{"formula": "intermetallic AcAl3", "sg": "P63/mmc, no. 194", "xc": "r2SCAN meta-GGA", "volume per atom [A^3/atom]": 24.4}
{"formula": "LiBiO3", "sg": "Pnna", "xc": "r²SCAN+rVV10", "total magnetic moment per atom [μ_B/atom]": 0.00}
{"formula": "lanthanum bismuth rhodium telluride La2Bi3RhTe9", "sg": "P31m, no. 157", "xc": "r²SCAN+rVV10", "bulk modulus B0 [GPa]": 30}
{"formula": "(100)-oriented Co3GeSi2 surface", "sg": "P21, no. 4", "xc": "r2SCAN meta-GGA", "remark": "on (100), next to Co", "r²SCAN barrier height Eb for dissociative chemisorption of gaseous H2O [eV]": 0.70, "r2SCAN H2O* dissociation barrier [eV]": 1.30, "ETS for H2O dissociation in r2SCAN [eV]": 0.7}
{"formula": "intermetallic Ni6RuZn", "sg": "Fm-3m, no. 225", "xc": "r2SCAN meta-GGA", "shear modulus μ [GPa]": 93, "elastic modulus (E) [GPa]": 243}
{"formula": "zirconium aluminum oxide Zr3AlO", "sg": "Cmcm, no. 63", "xc": "r2SCAN meta-GGA", "shear modulus μ [GPa]": 81, "elastic modulus (E) [GPa]": 205}
{"formula": "Ni2RuWRe2O11F", "sg": "P-1, no. 2", "xc": "r2SCAN meta-GGA", "total magnetic moment per atom [μ_B/atom]": 0.00}
{"formula": "BiCuS", "sg": "P1", "case": "(011) surface", "xc": "r2SCAN meta-GGA", "γ_surf [J m-2]": 0.32}
{"formula": "indium sulfide InS", "sg": "Pnnm, no. 58", "xc": "r2SCAN meta-GGA", "E_f [eV per atom]": -0.70, "experiment": "formation enthalpy -133.9 kJ/mol (298 K)"}
{"formula": "LiBeAl3Si33C36", "sg": "Cm, no. 8", "xc": "DD-r²SCANH", "computed electronic band gap [eV]": 3.32}
{"formula": "sodium manganese germanide NaMn4Ge2", "sg": "P4/nmm, no. 129", "xc": "r2SCAN meta-GGA", "volume per atom [A^3/atom]": 16.8}
{"formula": "iron boride FeB", "sg": "Pnma, no. 62", "xc": "GGA-PBEsol", "volume per atom [A^3/atom]": 7.7, "experiment": "volume 8.23 Å³/atom (300 K, diffraction)"}
{"formula": "Cu2SbS", "sg": "P-3m1, no. 164", "xc": "r2SCAN meta-GGA", "density [g cm⁻³]": 6.03, "formation energy ΔEcp relative to the most competing phases [meV/atom]": 203, "cohesive energy [eV per atom]": 3.29, "density of states at the Fermi energy [per eV per atom]": 0.66}
{"formula": "Mg2SnSiP4", "sg": "Pc, no. 7", "xc": "r²SCAN+rVV10", "volume per atom [A^3/atom]": 22.8}
{"formula": "SrPtO3", "sg": "Pnma", "case": "(001) surface", "xc": "r2SCAN meta-GGA", "γ_surf [J m-2]": 1.42}
{"formula": "Sm18Si4As17", "sg": "R-3m, no. 166", "xc": "r2SCAN meta-GGA", "bulk modulus B0 [GPa]": 78}
{"formula": "(111)-oriented intermetallic NbInAl2 surface", "sg": "I4/mmm, no. 139", "xc": "GGA-PBEsol", "γ_surf [J m-2]": 1.55}
{"formula": "magnesium zirconium fluoride MgZrF6", "sg": "P21/c, no. 14", "xc": "a hybrid's calculation of manganese's light (HSE06 ΔSCF on r²SCAN+U's structure, scaled to measurement)", "Eem(Mn²⁺) [eV]": 2.18}
{"formula": "tantalum carbide Ta7C6", "sg": "I4/mmm, no. 139", "xc": "r2SCAN meta-GGA", "shear modulus μ [GPa]": 178, "elastic modulus (E) [GPa]": 450}
{"formula": "rubidium copper niobium telluride Rb11Cu4Nb5Te20", "sg": "P1, no. 1", "xc": "r²SCAN+rVV10", "fraction of the Wulff shape covered by the predominant {hkl} family [%]": 39, "flatness of the equilibrium crystal habit": 1.09}
{"formula": "strontium beryllium antimonide Sr2BeSb2", "sg": "Ibam, no. 72", "xc": "r²SCAN+rVV10", "density [g cm⁻³]": 4.77, "formation energy ΔEcp relative to the most competing phases [meV/atom]": 4, "cohesive energy [eV per atom]": 3.59}
{"formula": "titanium nitride Ti33N40", "sg": "P-1, no. 2", "xc": "r2SCAN meta-GGA", "bulk modulus B0 [GPa]": 253}
{"formula": "intermetallic Pt2Al3", "sg": "P-3m1, no. 164", "xc": "r2SCAN meta-GGA", "volume per atom [A^3/atom]": 15.9}
{"formula": "manganese arsenide Mn5As4", "sg": "P-43m, no. 215", "case": "(310) facet", "xc": "r2SCAN meta-GGA", "E_vac − EF [eV]": 4.95}
{"formula": "lanthanum titanium tantalum nitride LaTi3TaN5", "sg": "Pmmn, no. 59", "xc": "GGA-PBEsol", "density [g cm⁻³]": 8.01, "formation energy ΔEcp relative to the most competing phases [meV/atom]": 71, "density of states at the Fermi energy [per eV per atom]": 0.32}
{"formula": "scandium germanide ScGe", "sg": "Cmcm, no. 63", "case": "(001) facet", "xc": "r2SCAN meta-GGA", "E_vac − EF [eV]": 3.70}
{"formula": "Sb2P3N7", "sg": "P-421m, no. 113", "xc": "HSE06 hybrid DFT", "computed electronic band gap [eV]": 2.33}
{"formula": "lead zirconium nitride PbZr2N2", "sg": "P4/nmm, no. 129", "xc": "r2SCAN meta-GGA", "volume per atom [A^3/atom]": 16.6}
{"formula": "NaTi7V7O24(SO4)", "sg": "P1, no. 1", "xc": "r²SCAN+U", "bulk modulus B0 [GPa]": 113}
{"formula": "intermetallic Sr3Zr4Zn10", "sg": "P-6m2, no. 187", "xc": "r²SCAN+rVV10", "volume per atom [A^3/atom]": 22.8}
{"formula": "(10-12)-oriented KXe34F surface", "sg": "P-6m2, no. 187", "xc": "r²SCAN+rVV10", "remark": "perhaps lowered by a distortion", "γ_surf [J m-2]": 0.07}
{"formula": "zirconium copper silicide ZrCuSi", "sg": "Pnma, no. 62", "xc": "r2SCAN meta-GGA", "shear modulus μ [GPa]": 92, "elastic modulus (E) [GPa]": 231}